DFT results

HfNiCuAl [F-43m]
functional: MACE-MPA-0 (machine-learned potential)
formation energy from the elements: -0.49 eV per atom

hcp Ru [P63/mmc]
functional: PBEsol
compression modulus: 351 GPa
experiment: bulk modulus = 320.8 GPa (298 K, isothermal)

TaV$_2$ Laves phase [Fd-3m, cubic]
functional: HSE06
volume: 14.8 Å^3/atom
experiment: volume = 15.29 Å³/atom (diffraction)

Ca$_3$AlGa$_2$Si$_2$NbO$_{14}$ [C2, monoclinic]
functional: r2SCAN
volume: 12.2 Å^3/atom

Rb$_3$TlCl$_4$ [I4/mmm, tetragonal], (100) biaxial strain, ε = -3%
functional: r2SCAN+SOC
volume: 33.5 Å^3/atom

HfScB$_4$ [P6/mmm, hexagonal], 2/2 superlattice
functional: LDA
density of electronic states g(E) within roughly 0.4 eV on either side of the Fermi level: 0.208 states/eV per atom

BiTeF [P3m1, trigonal], under uniaxial strain of +1.6% in the [11-20] direction
functional: rVV10
volume: 25.8 Å^3/atom

CaAg$_2$Zn$_2$ [I4/mmm, tetragonal]
functional: LDA
remark: without LO-TO splitting
top zone-centre optical mode: 251 1/cm

Sn3O4 [P21/c], +1% uniaxial strain along [001]
functional: r2SCAN+rVV10
remark: without LO-TO splitting
top zone-centre optical mode: 718 1/cm
experiment: Sn3O4 (monoclinic, P21/c): highest zone-centre phonon = 700 cm⁻¹ (film, 295 K, Raman)

CaZnAl$_4$ [F-43m, cubic]
functional: PBEsol
density of electronic states g(E) within roughly 0.2 eV on either side of the Fermi level: 0.471 states/eV per atom
ħω_p (directional average): 6.091 eV
directionally averaged resistivity–mean free path product: 11.24 10⁻¹⁶ Ω m²

BaAl2Te2Se2 [Pnc2]
functional: PBEsol
remark: without LO-TO splitting
top zone-centre optical mode: 398 1/cm

Cu$_3$Al$_5$ [Cmm2, orthorhombic]
functional: revTPSS
remark: doubtful
density of electronic states g(E) within roughly 0.2 eV on either side of the Fermi level: 0.318 states/eV per atom

BaAuAs [P-6m2, hexagonal]
functional: PBEsol
remark: without LO-TO splitting
top zone-centre optical mode: 154 1/cm

CuGeTe [Pmn2$_1$, orthorhombic]
functional: r2SCAN
formation energy from the elements: 0.11 eV per atom

Ba3MgO [Pm-3m]
functional: LDA
volume: 31.8 Å^3/atom

LiTiTe$_2$ [P-3m1, trigonal], with the lattice vectors of LiScTe$_2$
functional: HSE06
lowest optical phonon frequency at Γ (imaginary shown as negative): 81.47 1/cm

ordered NaBa$_{0.5}$Sr$_{0.5}$P [P-4m2, tetragonal]
functional: r2SCAN+D3(BJ)
directionally averaged hole effective mass (harmonic mean): 1.179 mₑ

ordered Al$_{0.5}$In$_{0.5}$P$_{0.75}$Sb$_{0.25}$ [Pmm2, orthorhombic]
functional: r2SCAN
remark: doubtful
directionally averaged hole effective mass (harmonic mean): 0.358 mₑ

MgCuP [F-43m, cubic]
functional: PBEsol+D3(BJ)
m$_e$*: 0.45 mₑ

cubic BaSnO$_3$ [Pm-3m, cubic]
functional: HSE06
volume: 14.0 Å^3/atom
experiment: volume = 13.87 Å³/atom (diffraction)

LaScAl$_2$ [P4/mmm, tetragonal]
functional: r2SCAN+SOC
formation energy from the elements: -0.44 eV per atom

SrCaAg4S4 [C2/m], on the lattice of BaCaAg4S4
functional: HSE06
remark: without LO-TO splitting
top zone-centre optical mode: 251 1/cm

Ti$_3$VC$_2$N$_2$ [Cmmm, orthorhombic]
functional: MACE-MPA-0 (machine-learned potential)
remark: without LO-TO splitting
top zone-centre optical mode: 702 1/cm

HfNb2N3 [P-6m2]
functional: HSE12s
density of electronic states g(E) within roughly 0.4 eV on either side of the Fermi level: 0.228 states/eV per atom